DFT results

r²SCAN predicts that CoY4Ge8 (#25) has a K0 of 83 GPa.

HSE predicts that CdSO4 (cadmium sulphate) (#63) has a theoretical band gap of 5.0 eV.

r²SCAN predicts that Pt3La2Ge (#166) has a K0 of 137 GPa.

HSE gives GaCuSeS (#9) a theoretical direct gap Eg^dir of 1.73 eV. As measured, GaCuSeS (I-42d) has an optical gap of 1.92 eV (temperature not clearly stated, probably 77 K, absorption).

r²SCAN predicts that MgNiF6 (R-3) has a shear modulus μ of 40 GPa and a Young's modulus E of 92 GPa.

r²SCAN gives VTaC2 (#166) a K0 of 291 GPa.

GGA-PBEsol gives ScZrBi (I4/mmm) a K0 of 82 GPa.

r²SCAN gives strontium sulfoapatite (Sr10P6O24S) a shear modulus μ of 41 GPa and a Young's modulus E of 105 GPa.

r²SCAN predicts that the (102) surface of MnCoB2 (Pmc21) has an E_surf of 2.0 J/m^2.

HSE predicts that cotunnite-type SrH2 (Pnma) has a theoretical direct gap Eg^dir of 4.92 eV.

r²SCAN gives AlAu3 (#59) a signed spin polarisation of the current (majority +, minority −) of 0.00 %, a smallest unscreened plasma frequency for any polarisation direction of 6.54 eV, a plasma frequency maximized over polarization directions of 8.55 eV, a ρ × λ of 10.7 10⁻¹⁶ Ω m², a product of bulk resistivity and mean free path along the most favourable axis of 8.7 10⁻¹⁶ Ω m² and a worst-axis ρλ product of 13.7 10⁻¹⁶ Ω m².

r²SCAN gives Zr2BS (#194) a root mean square Fermi velocity of 5.19 10⁵ m/s, a plasma energy along the a direction of 4.86 eV, a b-axis plasma frequency of 4.86 eV and a c-axis plasma frequency of 1.67 eV.

HSE predicts that orthorhombic perovskite lanthanum indate has a formation enthalpy of -2.6 eV atom⁻¹.

r²SCAN gives D022 TiAl3 (I4/mmm) a shear modulus μ of 98 GPa and a Young's modulus E of 228 GPa. In the lab, it shows a shear modulus of 93 GPa (tI8, polycrystal, average of single-crystal constants) and a Young's modulus of 215 GPa.

r²SCAN+U predicts that VMnCuO4 (#63) has a volume per atom of 12 Å³ per atom. In the lab, it shows a volume of 11.67 Å³/atom (293 K, diffraction).

r²SCAN+rVV10 gives the (132) surface plane of Ga5P3Se3 (#25) an E_surf of 0.8 J/m^2.

r²SCAN gives PtCa4O6 (#167) a formation enthalpy of -2.6 eV atom⁻¹.

r²SCAN gives the (001) surface plane of InNbHf2 (#123) an E_surf of 1.5 J/m^2.

r²SCAN's bands fitted to HSE06's (with spin-orbit coupling) predicts that ZnSrB2O5 (#5) has an Eg used (HSE06+SOC) of 5.53 eV.

HSE gives ZnMoO2 (R-3m) a volume per atom of 12 Å³ per atom.

r²SCAN+rVV10 gives CaPb3Se4 (Cmmm) a K0 of 54 GPa.

r²SCAN+rVV10, for the best-conducting or the mean polarisation gives BiSn2Ba (#123) an Epl of the lowest plasmon mode (best-conducting or average polarization) of 11.14 eV.

the Boltzmann equation for a metal (r²SCAN, scaled by Ziman's formula, with PBEsol's spin-orbit correction) gives GaZn2Pt (#194) a phonon-limited resistivity at 77 K from the Ziman formula (r2SCAN, including any spin-orbit correction) of 2.84 μΩ·cm.

optB86b-vdW predicts that Hf3NaTe6 (#164) has a total magnetic moment per atom of 0.0 Bohr magnetons per atom.